Calculated properties

monoclinic SrGe4O9 (C2) by PBEsol → formation energy -2.0 eV per atom
rhombohedral ordered In0.75Al0.25As (R3m), on the lattice of In3AlP4 by HSE06 → calculated smallest direct gap 1.411 eV
monoclinic Rb3Cs3H3Br2Cl (Cm) by r2SCAN → mean electronic relative permittivity 2.547, long-wavelength refractive index (mean over directions) 1.596
trigonal AuPAs (P3m1) by HSE06 → calculated band gap 0.0 eV
rhombohedral Sn4Ag2Pd (R-3m) by SevenNet-0 (machine-learned potential) → formation energy -0.2 eV per atom
rhombohedral Cu4In3LaO8 (R-3m) by vdW-DF (remark: doubtful: it includes the strain energy of another functional's geometry) → energy of mixing from LaCuO2 and InCuO2 in the R-3m structure 47.31 meV/atom
trigonal NbTa4MoC6 (P3m1) by PBEsol (remark: without LO-TO splitting) → highest zone-center phonon frequency 687 cm⁻¹
orthorhombic Ag2GeSeTe2 (Cmc21) by PBEsol → volume 28 Å³ per atom
rhombohedral NiRu3Ti2 (R-3m) by r2SCAN → density 8.812 g/cm³, mean distance to the nearest neighbour 2.588 Å, lattice constant a 5.020 Å, lattice constant c 11.86 Å, mean distance from the Ti site to its 16 nearest neighbours 2.941 Å
monoclinic ordered HgIn0.5Al0.5Br2 (Cm) by HSE06 → calculated smallest direct gap 1.703 eV
trigonal Ca2SrP2 (P-3m1) by r2SCAN → mean electron effective mass 0.74 electron masses
cubic IrRbKCsH6 (F-43m) by BEEF-vdW → calculated band gap 2.9 eV
trigonal Bi4Cu2Mg2Ba3 (P-3m1) by PET-MAD-S 1.6 (machine-learned potential) → shear modulus (Hill average) 24.50 GPa, Young's modulus (Hill average) 60.86 GPa, elastic constant C11 74.64 GPa, elastic constant C12 23.80 GPa, elastic constant C13 23.56 GPa, elastic constant C33 63.41 GPa
hexagonal GaY2Lu3N6 (P-6m2), on the lattice of Sc3Y2GaN6 by r2SCAN (remark: without LO-TO splitting) → highest zone-center phonon frequency 832 cm⁻¹
rhombohedral ordered Hg0.4Zn0.6S0.2Te0.8 (R3m) by Stillinger-Weber (force field) → lowest optical phonon at the zone centre (negative if imaginary) 26.43 cm⁻¹
delafossite AlCuO2 (R-3m), -2% biaxial strain in the (11-20) plane by PBEsol (remark: without LO-TO splitting) → highest zone-center phonon frequency 799 cm⁻¹ [lab value: unstrained AlCuO2 (rhombohedral delafossite, R-3m): highest zone-centre phonon = 767.2 cm⁻¹ (Raman spectroscopy)]
MoAs2 (C2/m), +1.6% biaxial strain in the (001) plane by r2SCAN → density of states within about 0.2 eV of the Fermi level 0.379 states/eV per atom, energy relative to the unstrained cell 7.416 meV/atom, mean in-plane stress, positive in tension 4.202 GPa
trigonal MoNbCSn (P-3m1) by PBEsol → volume 15 Å³ per atom
monoclinic AgGaTe4 (P2/m), at 1 GPa by PET-OMAD-S (machine-learned potential) → lowest optical phonon at the zone centre (negative if imaginary) 51.16 cm⁻¹
monoclinic Al2CuAgS2Te2 (C2) by HSE06 → calculated band gap 1.9 eV
tetragonal SnZn2SrSi (I4mm), on the lattice of SrZn2GaSi by PBEsol → calculated band gap 0.0 eV
CuV2O6 (P-1), +1% uniaxial strain along [001] by HSE06 → lattice constant a 3.589 Å, lattice constant b 5.061 Å, lattice constant c 6.862 Å, density 3.650 g/cm³, mean distance to the nearest neighbour 1.719 Å, shortest distance from V to its first shell of neighbours 1.629 Å [lab value: CuV2O6 (P-1): a = 3.543 Å (diffraction, on the paper's own axes)]
orthorhombic VRuHfN3 (Imm2) by r2SCAN (remark: doubtful: a missing or small moment may come from starting with too little spin, or none) → volume 11 Å³ per atom
cubic Cd3BeSe4 (P-43m) by HSE06 → formation energy -0.8 eV per atom